First-principles data

Q: What does r2SCAN+rVV10 give for Nd3Mg4In4 (Immm)?
A: The volume per atom is 26 Å^3/atom.

Q: What does DFT-r2SCAN give for Fe5Ir3 (P4/mmm)?
A: The volume per atom is 13 Å^3/atom.

Measurements on YSnF7 (P21) find a volume of 14.43 Å³/atom (293 K, diffraction).
Q: What does r2SCAN0 give for yttrium tin fluoride (YSnF₇) (P2₁)?
A: The volume per atom is 15 Å^3/atom.

Task: estimate the DFT-r2SCAN result for CEu₂Ni₂Si (Immm).
Answer: volume per atom 18 Å^3/atom

Task: estimate the DFT-r2SCAN result for BaYZn2Ge2 (P63/mmc).
Answer: volume per atom 24 Å^3/atom

Experimentally, BaBiO3 (C2/m) has a volume of 16.42 Å³/atom (diffraction).
Task: estimate the DFT-PBEsol result for barium bismuth oxide (BaBiO₃) (Pm-3m).
Answer: volume per atom 17 Å^3/atom

Q: What does DFT-r2SCAN give for Y2Mn2Si2C (C2/m)?
A: The volume per atom is 16 Å^3/atom.

Q: What does DFT-r2SCAN give for La₃Mg₇Tl₄ intermetallic (Immm)?
A: The volume per atom is 27 Å^3/atom.

Task: estimate the DFT-r2SCAN result for barium aluminum oxide (BaAl₄O₇) (Pnma).
Answer: volume per atom 14 Å^3/atom

Task: estimate the r2SCAN+rVV10 result for Ba4Ge2Te5Se3 (P1).
Answer: volume per atom 35 Å^3/atom

Task: estimate the DFT-r2SCAN result for strontium rhodium fluoride (SrRhF₆) (P-1).
Answer: volume per atom 13 Å^3/atom

Task: estimate the rev-vdW-DF2 result for AsPo₂SiZr₂ (P-4m2).
Answer: volume per atom 25 Å^3/atom